r2SCAN predicts that Ta4Fe4Si7 (I4/mmm) has a largest local moment of 1.58 Bohr magnetons, a saturation magnetic polarisation J_s of 0.00 T, a magnitude of the spin polarization at the Fermi level of 0.00 % and an energy of the lowest non-ferromagnetic order relative to the ferromagnetic state of -25 meV per magnetic atom. r2SCAN gives LuMoO4 (P2/c) a largest local moment of 0.45 Bohr magnetons, a saturation magnetic polarisation J_s of 0.00 T and an energy of the lowest non-ferromagnetic order relative to the ferromagnetic state of -10 meV per magnetic atom. r2SCAN gives SnIrO4 (P21/c) a largest local moment of 0.34 Bohr magnetons, a saturation magnetic polarisation J_s of 0.00 T and an energy of the lowest non-ferromagnetic order relative to the ferromagnetic state of -26 meV per magnetic atom. r2SCAN+rVV10 predicts that NiIn2Se4 (P-3m1) has a largest local moment of 1.36 Bohr magnetons, a saturation magnetic polarisation J_s of 0.00 T and an energy of the lowest non-ferromagnetic order relative to the ferromagnetic state of -59 meV per magnetic atom. r2SCAN gives Sr8V6O19 (Pmmm) (remark: the magnetic order is undecided) a largest local moment of 1.03 Bohr magnetons, a saturation magnetic polarisation J_s of 0.02 T, a magnitude of the spin polarization at the Fermi level of 3 % and an energy of the lowest non-ferromagnetic order relative to the ferromagnetic state of 0.0 meV per magnetic atom. r2SCAN gives V6CrGa (I4/mmm) (remark: the magnetic order is undecided) a largest local moment of 0.22 Bohr magnetons, a saturation magnetic polarisation J_s of 0.00 T, a magnitude of the spin polarization at the Fermi level of 0.00 % and an energy of the lowest non-ferromagnetic order relative to the ferromagnetic state of -1 meV per magnetic atom. r2SCAN gives CaW2O6 (Pnma) (remark: the magnetic order is undecided) a largest local moment of 0.18 Bohr magnetons, a saturation magnetic polarisation J_s of 0.00 T, a magnitude of the spin polarization at the Fermi level of 0.00 % and an energy of the lowest non-ferromagnetic order relative to the ferromagnetic state of 0.0 meV per magnetic atom. r2SCAN gives Ba3Sn2 (R-3) (remark: the magnetic order is undecided) a largest local moment of 0.03 Bohr magnetons, a saturation magnetic polarisation J_s of 0.01 T and a magnitude of the spin polarization at the Fermi level of 8 %. r2SCAN+rVV10 gives YCoC (P4_2/mmc) a largest local moment of 1.33 Bohr magnetons, a saturation magnetic polarisation J_s of 0.00 T, a magnitude of the spin polarization at the Fermi level of 0.00 % and an energy of the lowest non-ferromagnetic order relative to the ferromagnetic state of -68 meV per magnetic atom. r2SCAN+U gives Mg8V5O16 (P-1) a largest local moment of 1.56 Bohr magnetons, a saturation magnetic polarisation J_s of 0.00 T and an energy of the lowest non-ferromagnetic order relative to the ferromagnetic state of -9 meV per magnetic atom. r2SCAN predicts that CaV3O8 (C2/m) (remark: the magnetic order is undecided) has a largest local moment of 0.76 Bohr magnetons, a saturation magnetic polarisation J_s of 0.07 T and an energy of the lowest non-ferromagnetic order relative to the ferromagnetic state of 0.0 meV per magnetic atom. HSE06 gives La8Sc7CrO24 (P-1) (remark: the magnetic order is undecided) a largest local moment of 2.47 Bohr magnetons, a saturation magnetic polarisation J_s of 0.07 T and an energy of the lowest non-ferromagnetic order relative to the ferromagnetic state of -1 meV per magnetic atom. r2SCAN gives CoPt5 (Cmmm) a largest local moment of 2.32 Bohr magnetons, a saturation magnetic polarisation J_s of 0.47 T, a magnitude of the spin polarization at the Fermi level of 4 % and an energy of the lowest non-ferromagnetic order relative to the ferromagnetic state of 14 meV per magnetic atom. r2SCAN gives alpha′-FeCo a largest local moment of 3.09 Bohr magnetons, a saturation magnetic polarisation J_s of 2.46 T, a magnitude of the spin polarization at the Fermi level of 17 % and an energy of the lowest non-ferromagnetic order relative to the ferromagnetic state of 339 meV per magnetic atom. As measured, it has an ordered moment of 2.9 μB (for Fe, ordered alloy, neutron diffraction and magnetometer) and a saturation magnetisation of 2.433 T (wairauite). r2SCAN+U predicts that Ca(VO)2(PO4)2 (Fdd2) (remark: the magnetic order is undecided) has a largest local moment of 0.75 Bohr magnetons, a saturation magnetic polarisation J_s of 0.14 T and an energy of the lowest non-ferromagnetic order relative to the ferromagnetic state of 0.0 meV per magnetic atom. Experimentally, it has an ordered moment of 0.9 μB (powder, for V, 1.8 K, saturation magnetization per V). r2SCAN predicts that Ni6InAs (P4/mmm) (remark: the magnetic order is undecided) has a largest local moment of 0.10 Bohr magnetons, a saturation magnetic polarisation J_s of 0.04 T, a magnitude of the spin polarization at the Fermi level of 42 % and an energy of the lowest non-ferromagnetic order relative to the ferromagnetic state of 0.0 meV per magnetic atom.